Calculated properties

PET-MAD-S 1.6+D3(BJ) (machine-learned potential) run on cubic GeLiRuTa [F-43m] finished: formation energy = -0.40 eV/atom
PBEsol run on monoclinic AlCaFO4Si [C2/c] finished: V/N = 10.8 Å3/atom; vs observed: volume = 10.75 Å³/atom (diffraction)
PBEsol run on orthorhombic Al3AsSb2 [Pmm2] (remark: doubtful) finished: ⟨ε_∞⟩ = 11.43, lattice thermal conductivity at room temperature, averaged over x, y and z = 24.86 W/(m K), mean κ_lat of the monoisotopic crystal at room temperature = 25.20 W/(m K), directionally averaged long-wavelength refractive index = 3.381
r2SCAN-L run on monoclinic BePbSn2Te4 [P2/m] (remark: doubtful: it includes the strain energy of another functional's geometry) finished: formation energy = -0.13 eV/atom